Formula  Symmetry  Case  Method  Remark  Result  lab value
La2Cu4Zn3Hg  C222  -  PET-OMat-S (machine-learned potential)  -  transverse speed of sound in a polycrystal 1.414 km/s; elastic Debye temperature 177.7 K  -
IrTiGe  F-43m  -  GGA-PBEsol  -  elastic Debye temperature 269.6 K  IrTiGe (Pnma): Debye temperature = 399 K (polycrystal, calorimetric, T^3 term of low-temperature specific heat)
OsNaCsO4  I-4  ε_biax = -1.5% in the (100) plane  AM05  -  calculated band gap 1.10 eV  -
Ge5Si  I-4m2  ε_biax = -0.8% in the (001) plane  GFN1-xTB (tight binding)  -  volume 23.7 Å³/atom  -
PbGe5Si2  P3m1  -  HSE06  doubtful: it includes the strain energy of another functional's geometry  formation energy 0.15 eV/atom  -
Ga4BAs5  R3m  -  PBE0  -  volume 21.0 Å³/atom  -
CrTa3  P4/mmm  ε_biax = -1% in the (100) plane  r²SCAN  -  lattice constant c 6.533 Å; density 15.16 g/cm³; mean distance to the nearest neighbour 2.728 Å; shortest distance from Cr to its first shell of neighbours 2.687 Å; longest distance from Cr to its first shell of neighbours 2.687 Å; strain normal to the (100) plane 1.286 %  -
Hg2MgSe3  Cmc21  -  GGA-PBEsol  -  volume 27.9 Å³/atom  -
NiAs-type SnPt  P63/mmc  -  LAK  -  formation energy -0.54 eV/atom  formation enthalpy = -0.6071 eV/atom (298 K, direct calorimetry)
CuAgF6  R-3  ε_biax = +1.2% in the (11-20) plane  GGA-PBEsol  -  magnetic moment 0.00 μB/atom  -
ordered Cd0.75Hg0.25TlCl  I-42m  -  PET-OMat-S (machine-learned potential)  -  highest zone-centre vibration of the computed cell 99.47 cm⁻¹; energy of mixing from HgTlCl and CdTlCl in the P4/nmm structure -1.549 meV/atom  -
ordered In1.5Ga0.5S1.5Se1.5  R3  -  HSE12  -  calculated band gap 0.72 eV  -
ordered Ga0.75Al0.25P0.25As0.75  Amm2  -  PET-OMat-S (machine-learned potential)  -  formation energy -0.38 eV/atom  -
IrRuBaAs2  I-4m2  -  HSE06  -  density of states within about 0.2 eV of the Fermi level 0.333 states/eV per atom  -
Ti2GeSi2  Immm  with the lattice vectors of Ti2PtSi2  HSEsol  -  calculated band gap 0.00 eV  -
Al3Cu2La  P6/mmm  -  GGA-PBEsol  without LO-TO splitting  highest zone-center phonon 416 cm-1  -
Al2Co3V  P4/mmm  -  HSE06  doubtful: the cell isn't fully relaxed  volume 11.9 Å³/atom  -
Cs3K2AuSb2  R-3m  -1.2% biaxial strain in the (0001) plane  r²SCAN  -  static dielectric constant 11.7  -
ZrRuAl2  Cmcm  -  MGGAC  -  calculated band gap 0.00 eV  -
NiSiP2  C2  -  vdW-DF2  -  density of states within about 0.4 eV of the Fermi level 0.469 states/eV per atom  -
CuZnP  P-62m  -  r²SCAN+rVV10  -  density of states within about 0.2 eV of the Fermi level 0.269 states/eV per atom  -
Ba2LuBiO6  Fm-3m  -  HSE06  -  calculated band gap 3.43 eV  -
Au2ZnSnS4  I-42m  -  GGA-PBEsol  without LO-TO splitting  highest zone-center phonon 313 cm-1  -
Mg3CaSb2N6  P1  -  r²SCAN  -  calculated band gap 1.94 eV  -
Au3Na2KSbP  R3m  -  GGA-PBEsol  -  bulk modulus 32 GPa  -
B2 CoTi  Pm-3m  [001]–[110] shear strain: +2.25%  r²SCAN+SOC  -  calculated band gap 0.00 eV  unstrained CoTi (Pm-3m): band gap = 0 eV (a metal, no gap)
Cd2Cs2SSe2  C2/m  ε_biax = -2% in the (100) plane  r²SCAN  -  energy relative to the unstrained cell 3.583 meV/atom; mean in-plane stress, positive in tension -0.852 GPa  -
InSb-IV  Cmcm  under uniaxial strain of +2.4% in the [100] direction  optPBE-vdW  -  lowest optical phonon at the zone centre (negative if imaginary) 12.31 cm⁻¹  -
ordered Ba0.5Ca0.5HOAt  Cm  -  HSE06  -  lowest optical phonon at the zone centre (negative if imaginary) 28.24 cm⁻¹  -
La2Rh2Ag  P2/m  +2.4% biaxial strain in the (001) plane  GGA-PBEsol  doubtful: it relaxed to a cell whose proportions differ from the given one's by over 8%; without LO-TO splitting  highest zone-center phonon 174 cm-1  -
InSbTeSSe  Pm  -  r²SCAN+D3(BJ)  doubtful: the cell and its end members may not have kept one structure  energy of mixing from InSbS2Se and InSbTe2Se in the P21/m structure 60.64 meV/atom  -
GaO  Immm  -  PBEsol+D3  -  formation energy -1.61 eV/atom  -